Calculated properties

Compound; Symmetry; System; Method; Result; measured
TaMoS4; P-6m2; Te substituting for S (next to 3 Ta), 1 in 16; rev-vdW-DF2; substitution energy 1.62 eV; -
tetragonal gamma-lithium aluminate; -; -; MACE-MPA-0 (machine-learned potential); volume 10.9 Å³ per atom; volume = 10.43 Å³/atom (345 K, diffraction)
silver indium telluride (AgInTe2); R3m; (11-20)-oriented surface, t_film = 9.3 Å; GGA-PBE; ionization potential 5.01 eV; -
CuAu-type MgIn; -; (110)-oriented surface, t_film = 13.9 Å; GGA-PBE; calculated band gap 0.00 eV; -
Be3CdS3Se; R3m; -; GGA-PBEsol; "lattice constant a 3.590 Å; lattice constant c 36.73 Å; density 3.824 g/cm³; mean distance to the nearest neighbour 2.168 Å; shortest distance between two atoms 2.084 Å"; -
ordered Ga0.5Al0.5Sb; R3m; (11-20)-oriented surface, t_film = 8.7 Å; HSE06@PBE; calculated smallest direct gap 1.541 eV; -
B4N3P; Cm; (010) surface, 6.8 Å film; GGA-PBE; ionization potential 5.58 eV; -
HfZr2TiSi8; Cm; neutral Ti-on-Zr antisite, 24-atom cell; GGA-PBE; density of states within about 0.4 eV of the Fermi level 0.282 states/eV per atom; -
Ga3Al2PAs4; R3m; (11-20)-oriented surface, t_film = 4.0 Å; GGA-PBE; electron affinity 3.66 eV; -
PdNiGe; Pmn21; (100)-oriented surface, t_film = 3.9 Å; GGA-PBEsol; work function 4.82 eV; -
potassium cadmium trichloride (KCdCl3); Pnma; (010)-oriented surface, t_film = 8.1 Å; GGA-PBE; electron affinity 3.49 eV; -
YTaSi2; Pmc21; (010) surface, 15.9 Å film; GGA-PBEsol; density of states within about 0.2 eV of the Fermi level 0.488 states/eV per atom; -